Computed values

compound, space group, system, theory, remark, calculated band-gap energy [eV], measured
Bi₂S₃, -, freestanding sheet, HSE, -, 1.74, -
SbAlSe₂Te, R3m, -, HSE, -, 0.52, -
anhydrite (CaSO4), Cmcm, +0.8% uniaxial strain along [100], HSE06@PBE, -, 8.11, -
4H-Cu, P63/mmc, +1% uniaxial strain along [11-20], LDA, -, 0.00, "unstrained Cu (Fm-3m): band gap 0 eV (a metal, no gap)"
Hg2TeO3, Pma2, at 0.5 GPa, HSE06@PBE, "doubtful: the step to a band edge, which was taken from another method's bands, may not hold here", 2.79, -
SnSSe, -, "freestanding sheet, in-plane strain: -1%, biaxial", HSE06@PBE, -, 1.59, -
Al2TaBiO8, P2, -, r²SCAN, -, 2.08, -
Ge₄SSe₂Te, Pm, -1.5% [100] uniaxial strain, PBE0@PBE, -, 1.74, -
wurtzite GaN, P63mc, at 5 GPa, GLLB-SC, -, 3.15, "GaN (2H, P63mc) at ambient pressure: band gap 3.4 eV"
Cu₃CsS₂, P3̄m1, -1.5% [11̄00] uniaxial strain, GGA-PBE, -, 1.72, -
LiNbO3, Cc, at 12 GPa, HSE06@PBE, -, 5.59, LiNbO3 (R3c) at ambient pressure: optical gap 3.7 eV (298 K)
Zn4SSe2Te, C2, -, GGA-PBE, -, 1.15, -
SnK₄S₄, P4̄3m, -, PBE0@PBE, -, 3.53, -
MoSSe, P6₃mc, ε_biax = +0.75% in the (0001) plane, GFN1-xTB (tight binding), doubtful: it relaxed to a cell whose proportions differ from the given one's by over 8%, 0.98, "MoSSe (P3m1): optical gap 1.78 eV (film, 1 layer, 0 K, photoluminescence of the neutral exciton)"
WNbO₅, I4mm, -, rVV10, -, 0.00, -
WGePbO₆, P2, at a pressure of 2 GPa, HSE06@PBE, -, 4.65, -
GaInP₂, P3m1, ε_biax = -3% in the (0001) plane, r²SCAN, -, 1.23, GaInP2 (phase not stated): band gap 1.83 eV (p-type)
Be₂CaAs₂, P3̄m1, -2% [0001] uniaxial strain, GW (G₀W₀@PBEsol), -, 1.34, -
rhombohedral GeTe, -, "+1.6% (112̄0) biaxial strain, out-of-plane dimension fixed", HSE03, -, 0.54, "unstrained GeTe (R3m): optical gap 0.8 eV (crystalline, approximate absorption edge, probably Burstein-shifted above the true gap)"
InY₃N₄, R3̄m, -1.6% [0001] uniaxial strain, r2SCAN0, -, 2.86, -
Pb₂KPCl₂, P6̄m2, at a pressure of 4 GPa, PW91, doubtful: so small a gap may close between the k-points, 0.05, -
Al₂LuLaO₆, I4̄2m, ε_biax = +2.4% in the (100) plane, GGA-PBEsol, -, 3.56, -
LiLaIn6, P4/mmm, +1% uniaxial strain along [110], LDA, -, 0.00, -
MgTe, Fm3̄m, -, PBE0@PBE, -, 1.70, MgTe (phase not stated): band gap 3.49 eV
Al₂Ti₃V₃C₄, P3m1, shear strain of +0.75% between the [0001] and [11̄00] directions, TPSS, -, 0.00, -
Sn4S5Se3, P3m1, +2.4% biaxial strain in the (0001) plane, HSE06@PBE, -, 1.22, "unstrained SnS1.25Se0.75 (alloy, P-3m1): optical gap 1.71 eV (300 K, piezoreflectance)"
ZrPtS4, P2/m, +2% uniaxial strain along [001], PBE0@PBE, -, 1.78, -
SiSn, R3m, -, BLYP, -, 0.47, -
monoclinic AlGaO₃, C2/m, "-3% (001) biaxial strain, out-of-plane dimension fixed", GLLB-SC, -, 6.68, "AlGaO3 (alloy, R-3c): band gap 6.45 eV (film, XPS energy-loss onset)"
galena (PbS), Fm3̄m, -, rev-vdW-DF2, -, 0.40, "band gap 0.46 eV (powder, diffuse reflectance)"
ZrSiO₄, F4̄3m, -, PBE0, -, 7.16, ZrSiO4 (I41/amd): band gap 7.1 eV (estimate from synchrotron-excited luminescence spectra)
TaSbO₅, Pm, ε_biax = -4.5% in the (001) plane, GW (G₀W₀@PBE), -, 3.61, -